First-principles data

Within HSE06, orthorhombic RbSn2Te2Cl [Pmn21] is found to have a net moment of 0.00 μB/atom.
Within r2SCAN+D4, tetragonal YOI [P4/nmm] is found to have an energy of formation of -3.04 eV/atom.
tetragonal Sr2BiF [P4/mmm] was studied in HSE06, where its computed band gap equals 0.62 eV.
Within r2SCAN+rVV10, trigonal PtW2Mo6Se16 [P3m1] is found to have a volume of 20.7 Å³/atom.
Within r²SCAN, LaCo2Ge2 [I4/mmm] is found to have a density of 7.70 g/cm³, an energy above competing phases of -19 meV/atom, a cohesive energy of 4.77 eV/atom and a states at Fermi level of 0.64 per eV per atom.
Within RPBE, the (001) surface of orthorhombic Ag7Sb [Pmmn] is found to have an adsorption energy of S by RPBE of 0.04 eV.
Within GGA-PBE, the (100) surface of cubic PaAs [Fm-3m] is found to have a surface energy of 1.03 J/m2.
a layer of Ni3Pd on the (111) face of nickel (strain +2%, temperature 170 °C) was studied in RPBE, where its lowest exchange energy with the second layer equals 0.56 eV and its CO adsorption energy equals -1.34 eV.
orthorhombic Li2Si2O5 [Ccc2] was studied in HSE06, where its computed band gap equals 7.17 eV.
Within PBEsol with Hubbard-I f levels, tetragonal GdY2Zn3 [P4/mmm] is found to have a computed gap in the Hubbard-I limit, where it is zero or a 4f level sets it of 0.0 eV.
Within r2SCAN+rVV10, orthorhombic KAuO2 [Pmmm] is found to have an energy of formation of -0.94 eV/atom.
cubic HgPo [F-43m] was studied in r2SCAN+rVV10, where its volume equals 38.0 Å³/atom. When HgPo (Fm-3m) is measured, the volume is 30.52 Å³/atom (diffraction).